formula  space group  lab value  theory  remark  ΔH_f [eV per atom]
ordered Ta0.75Nb0.25S2  C2/m  -  rev-vdW-DF2  -  -1.23
Sn4S3Se5  Pm  -  PBE+D3(BJ)  -  -0.44
La2Sb  I4/mmm  formation enthalpy = -293.8 kJ/mol (300 K, direct-reaction isoperibol calorimetry)  revPBE  doubtful: it includes the strain energy of another functional's geometry  -0.88
ZrO2  Pca21  ZrO2 (phase not stated): formation enthalpy = -1090 kJ/mol, or -3.78 eV/atom (298 K)  GGA-PBE  doubtful: it includes the strain energy of another functional's geometry  -3.45
Ag9GaSn2  P-3m1  -  r2SCAN meta-GGA  -  0.04
NiAuIn2  C2/m  -  GGA-PBEsol  -  -0.18
ordered Ga0.2Al0.8As  Imm2  -  GGA-PBE  -  -0.46
Sn3Si  I-42d  -  GGA-PBEsol  -  0.11